Fe3Co4Ga in P-4m2, #115 by DFT (r2SCAN) → volume per atom 12 Å³/atom
Na3Ca2Cl7 in Cmc21, #36 by DFT (r2SCAN) → volume per atom 26 Å³/atom
HfSn2 in P6/mmm by r2SCAN+rVV10 → volume per atom 23 Å³/atom
Ruddlesden-Popper Ba2ZrO4 in I4/mmm by hybrid DFT (HSE06) → volume per atom 17 Å³/atom [lab value: volume 17.16 Å³/atom (diffraction)]
L12 YAl3 in Pm-3m by DFT (r2SCAN) → volume per atom 19 Å³/atom
2H-tungsten(IV) selenide by optB86b-vdW → volume per atom 21 Å³/atom [lab value: volume 20.15 Å³/atom (diffraction)]
Y2Cu2Sn in Cmmm by MS2 → volume per atom 21 Å³/atom
wurtz-stannite Cu2MgSiS4 by r2SCAN+rVV10 → volume per atom 18 Å³/atom [lab value: volume 18.83 Å³/atom (293 K, diffraction)]
Y4Ni3Ge in Pmm2, #25 by revTPSS → volume per atom 20 Å³/atom
La4TaN5 in I4, #79 by DFT (r2SCAN) → volume per atom 17 Å³/atom
Y5BS4 in I4/m, #87 by DFT (r2SCAN) → volume per atom 21 Å³/atom
MgHg4Te5 in I-4, #82 by r2SCAN+rVV10 → volume per atom 34 Å³/atom
Sc5Se4S in I4/m, #87 by DFT (PBEsol) → volume per atom 19 Å³/atom
Mg2Mn3AlS8 in C2/m, #12 by DFT (r2SCAN) → volume per atom 19 Å³/atom
NdHf2N3 in P-3m1 by DFT (r2SCAN) → volume per atom 13 Å³/atom
CsAgGeF6 in P312, #149 by r2SCAN+rVV10 → volume per atom 19 Å³/atom
NiCrO4 (nickel(II) chromate) in Cmcm, #63 by DFT (r2SCAN) → volume per atom 11 Å³/atom [lab value: volume 11.57 Å³/atom (diffraction)]
RbInTe2 in I4/mcm, #140 by DFT (r2SCAN) → volume per atom 37 Å³/atom
Sr2Si3 in Cmcm by DFT (r2SCAN) → volume per atom 25 Å³/atom
PbAl2O5 in Cmcm, #63 by r2SCANh → volume per atom 11 Å³/atom
melilite-type Ba2CoSi2O7 by r2SCAN+U → volume per atom 15 Å³/atom [lab value: volume 14.85 Å³/atom (293 K, diffraction)]
Ti5MoZn4 in P4/mmm, #123 by DFT (r2SCAN) → volume per atom 16 Å³/atom
HfCoBe in Pnma, #62 by DFT (r2SCAN) → volume per atom 13 Å³/atom
MgGa2GeN4 in Pmn21, #31 by hybrid DFT (HSE06) → volume per atom 12 Å³/atom